First-principles data

We ran PBE on ZrVCSn (Pmm2, #25) and found that its mean density of states in a window of roughly ±0.2 eV centred on E_F is 0.784 states/eV per atom and its mean carrier speed at the Fermi energy is 2.630 10⁵ m/s.
When TiRuTe (F-43m, #216) (fixed TiFeTe cell) is calculated with r2SCAN, the bulk modulus B is 270 GPa.
We ran GW (G0W0@PBE) on zinc-blende boron nitride ((001) biaxial strain, ε = -1.6%) and found that its calculated minimum direct energy gap is 10.99 eV. When BN (hexagonal (h-BN), P63/mmc) is measured, the smallest direct gap is 6.4 eV (film, 300 K, photocurrent spectroscopy).
When HfTiSi2 (Pmc2_1, #26) (uniaxially strained by -2% along [010]) is calculated with PBEsol, the mean density of states in a window of roughly ±0.2 eV centred on E_F is 0.259 states/eV per atom, the strain energy is 5.901 meV/atom and the σ_uniaxial (tensile > 0) is -5.861 GPa.
We ran AM05 on SrTi2SnO6 (P4/mmm, #123) (under 4.5 GPa) and found that its volume per atom is 12 A^3/atom.
When TiVO4 (P-42_1m, #113) ((001) biaxial strain, ε = +1%) is calculated with PBE, the calculated bandgap energy is 0.0 eV.
We ran SevenNet-l3i5 (machine-learned potential) on NaHNb2O6 (R3, #146) (remark: without LO-TO splitting) and found that its maximum zone-center phonon frequency (no LO-TO splitting) is 1316 1/cm.
We ran r2SCAN on Sn (R-3) and found that its mean density of states in a window of roughly ±0.2 eV centred on E_F is 0.141 states/eV per atom.
When InGaP2 (P3m1, #156) ([1-100], [11-20] shear strain component = +5.4%) is calculated with GW (G0W0@PBEsol), the calculated bandgap energy is 1.1 eV. Measurements on unstrained Ga0.5In0.5P (alloy, F-43m) find a band gap of 1.9 eV (298 K, direct, random alloy (disordered Ga/In)).
When CaMn4O7 (C2/c) is calculated with r2SCAN, the largest on-site spin moment is 3.850 Bohr magnetons.
We ran PBEsol on an ultrathin sheet of stannic oxide and found that its unit-cell parameter a is 3.186 Å, its mean nearest-neighbor separation is 2.096 Å, its height difference Δz between the highest and lowest atoms is 2.007 Å, its minimum distance from Sn to its nearest neighbors is 2.096 Å and its maximum distance from Sn to its first-shell neighbors is 2.096 Å.
We ran GFN1-xTB (tight binding) on an ultrathin sheet of WSSe (in-plane ε_xx = ε_yy = -0.5%) and found that its calculated bandgap energy is 2.2 eV.
When LaYAl2O6 (I-42m, #121) (uniaxially strained by +1.6% along [100]) is calculated with PET-OMat-S (machine-learned potential), the strain energy is 2.325 meV/atom and the σ_uniaxial (tensile > 0) is 4.243 GPa.
We ran MACE-MPA-0 (machine-learned potential) on Zn2InAlO5 (P6_3/mmc, #194) and found that its bulk modulus B is 154 GPa.
We ran PBE on Na4B2O5 (C2/c, #15) ((100) biaxial strain, ε = +2%) and found that its strain energy is 1.768 meV/atom and its average in-plane normal stress (+ tensile, − compressive) is 1.352 GPa.
We ran PBE on greenockite (cadmium sulphide) (under 2 GPa) (remark: doubtful) and found that its mean high-frequency relative permittivity is 6.092 and its zero-frequency electronic refractive index (directional average) is 2.468. Experimentally, CdS (P63mc) at ambient pressure has an electronic permittivity of 5.26. Experimentally, CdS (wurtzite, P63mc) at ambient pressure has a refractive index of 2.529.
When Pb2ZrSnO6 (R3m) (+1.6% biaxial strain in the (0001) plane) is calculated with MACE-MPA-0 (machine-learned potential), the volume per atom is 15 A^3/atom.
When Ni6GeSi5 (Pmm2, #25) ((001) biaxial strain, ε = -3.6%) is calculated with PET-OMat-S (machine-learned potential), the strain energy is 29.18 meV/atom and the average in-plane normal stress (+ tensile, − compressive) is -11.50 GPa.
When InGaS3 (R32, #155) (+1.6% biaxial strain parallel to (0001), zero out-of-plane strain) is calculated with PBEsol, the calculated minimum direct energy gap is 0.387 eV. When unstrained InGaS3 (P61) is measured, the band gap is 2.73 eV (imaging spectroscopic ellipsometry).
When CrWCuGa (P4mm) (at 12 GPa) is calculated with r2SCAN, the net spin moment is 0.0 μ_B/atom.
When monoclinic zirconium dioxide (P2_1/c, #14) ((010) biaxial strain, ε = -0.8%) is calculated with MACE-MPA-0 (machine-learned potential), the volume per atom is 12 A^3/atom. In the lab, unstrained ZrO2 (P21/c) shows a volume of 11.70 Å³/atom (diffraction).
We ran PBE on BiSbSe3 (Cc, #9) and found that its volume per atom is 30 A^3/atom.
When Rh2NiAgAl12 (I4/mmm) (at 4 GPa) is calculated with r2SCAN, the mean density of states in a window of roughly ±0.4 eV centred on E_F is 0.315 states/eV per atom.
When AgNiIn2 (Pmm2, #25) (under 16 GPa) is calculated with LDA, the volume per atom is 15 A^3/atom.